LDA run on CdHg₃MgSe₅ in Imm2, under 1.5 GPa pressure finished: calculated energy band gap = 0.00 eV
HSE06 run on Cu₂CoSn in F4̄3m, constrained to the Au₂CoSn lattice finished: magnetic moment = 0.48 Bohr magnetons per atom
PBEsol run on CsKInBi in R3m finished: enthalpy of formation = -0.19 eV/atom
DD-r2SCANH run on MnTiF6 in Fm-3m, -1.5% biaxial strain in the (111) plane, other dimensions held finished: magnetic moment = 0.62 Bohr magnetons per atom
TASK run on GaAlPAs in Pmm2, (100) biaxial strain, ε = +1.5% finished: calculated energy band gap = 1.94 eV
PBEsol run on CoPt₂Pd₂ in I4/mmm, under 5 GPa pressure finished: average DOS within approximately ±0.2 eV of the Fermi level = 1.284 states/eV per atom, spin polarization near the Fermi level = -15.38 %, highest spin moment of any atom = 1.929 Bohr magnetons, MAE per atom (> 0 for easy axis) = 0.727 meV/atom, K_MCA (> 0 for an easy axis) = 8.493 MJ/m³, element-resolved orbital moment for the most magnetic element = 0.056 Bohr magnetons
HSE06 run on TbMnSb₂ in P4/nmm, +2.4% biaxial strain parallel to (001), zero out-of-plane strain finished: magnetic moment = 1.61 Bohr magnetons per atom
HISS run on UO3 in P6/mmm finished: calculated energy band gap = 2.35 eV; vs observed: UO3 (phase not stated): band gap = 2.3 eV
PBEsol run on Ag₄Al₃ in I4mm, (001) biaxial strain, ε = +2.4% (remark: doubtful) finished: strain energy Es = 4.579 meV/atom
r2SCAN run on Al₂TaC₂ in Imm2 finished: crystallographic density Dx = 7.292 g/cc, mean NN distance = 2.096 Å
PBEsol run on FePd₆Co in P4/mmm finished: calculated energy band gap = 0.00 eV
PBEsol+DMFT run on Hf₂MnCo₃ in R3̄m finished: largest persistent d-electron local moment in the paramagnet = 1.737 Bohr magnetons, maximum short-time (τ = 0) d-shell moment = 2.531 Bohr magnetons
PBEsol run on NiIn₄ in I4₁/a (remark: doubtful: this method may have relaxed the cell to another structure than the given one) finished: crystallographic density Dx = 7.851 g/cc, mean NN distance = 2.638 Å, a = 6.018 Å, c-axis length = 12.10 Å, average Ni-site bond length (8 nearest neighbors) = 2.643 Å
MACE-MPA-0 (machine-learned potential) run on Ti₆IrGa₂ in P6̄2m finished: elastic stiffness c44 = 65.78 GPa, Poisson's ratio νH in the Hill approximation = 0.353, longitudinal acoustic velocity (polycrystalline average) = 5.164 km s⁻¹, vt (polycrystal) = 2.460 km s⁻¹, Debye temperature from elastic constants = 323.5 K
HSE06 run on Zn₅CuSiO₈ in Immm finished: calculated energy band gap = 2.85 eV
r2SCAN+rVV10 run on CrAs₂Se₆ in R3 finished: magnetic moment = 0.23 Bohr magnetons per atom
B1WC run on GaCuS₂ in R3̄m finished: calculated Eg^dir = 2.537 eV; vs observed: GaCuS2 (I-42d): band gap = 2.53 eV
PET-OMAD-S (machine-learned potential) run on Mg2Sn2S3Se in R-3m (remark: without LO-TO splitting) finished: maximum zone-center phonon frequency (no LO-TO splitting) = 329 cm⁻¹
DD-PBE0 run on TiO₂ in P6₃/mmc finished: calculated Eg^dir = 6.369 eV; vs observed: TiO2 (anatase, I41/amd): smallest direct gap = 3.98 eV (experiment quoted from earlier work)
r2SCAN run on Zr6Mo in R-3 finished: crystallographic density Dx = 6.951 g/cc, mean NN distance = 2.819 Å, a = 13.01 Å, c-axis length = 3.147 Å, average Mo-site bond length (8 nearest neighbors) = 2.901 Å
MACE-MPA-0 (machine-learned potential) run on Cd5SnSTeSe4 in Cm (remark: without LO-TO splitting) finished: maximum zone-center phonon frequency (no LO-TO splitting) = 185 cm⁻¹
PET-OMat-S (machine-learned potential) run on Co₃NiAl₆ in Amm2 finished: enthalpy of formation = -0.49 eV/atom
HSE06+D3(BJ) run on SnO in Pmn21, -0.5% biaxial strain in the (100) plane finished: calculated energy band gap = 1.80 eV; vs observed: unstrained SnO (P4/nmm): band gap = 0.7 eV (indirect, optical absorption)
OFR2 run on LaIrSi in P213, at 0.5 GPa finished: average DOS within approximately ±0.4 eV of the Fermi level = 0.389 states/eV per atom
PBEsol run on BaScTe₂F in P4/mmm finished: elastic stiffness c44 = 25.99 GPa, Poisson's ratio νH in the Hill approximation = 0.253, longitudinal acoustic velocity (polycrystalline average) = 4.211 km s⁻¹, vt (polycrystal) = 2.421 km s⁻¹, Debye temperature from elastic constants = 265.6 K
SevenNet-0 (machine-learned potential) run on Sn4C3O in Cmmm (remark: doubtful: it relaxed to a cell whose proportions differ from the given one's by over 8%) finished: shear modulus (VRH average) = 28.81 GPa, VRH Young's modulus = 79.10 GPa, Poisson's ratio νH in the Hill approximation = 0.373, longitudinal acoustic velocity (polycrystalline average) = 4.399 km s⁻¹, vt (polycrystal) = 1.980 km s⁻¹, Debye temperature from elastic constants = 270.3 K
r2SCAN run on Ti3VAl2N2 in P-3m1, P-3m1 order with 17% unlike pairs finished: mean atomic volume = 12.7 A^3/atom
PBEsol run on Sn₂TeO₅ in P4̄2₁c finished: compression modulus = 21 GPa
PBEsol run on BaSr₂MgAs₂O in I4mm, constrained to the BaSr₂MgSb₂O lattice finished: me* = 0.08 mₑ
HSE06 run on B₅AlN₄P₂ in R3 finished: me* = 0.68 mₑ
PBEsol run on Y3Ni4As4 in Immm finished: average DOS within approximately ±0.4 eV of the Fermi level = 0.529 states/eV per atom, shear modulus (VRH average) = 66.61 GPa, VRH Young's modulus = 169.9 GPa, Poisson's ratio νH in the Hill approximation = 0.276, longitudinal acoustic velocity (polycrystalline average) = 5.443 km s⁻¹, vt (polycrystal) = 3.029 km s⁻¹
r2SCAN run on Ta₄Mo₃ in C2/m, (001) biaxial strain, ε = -1% finished: mean atomic volume = 16.7 A^3/atom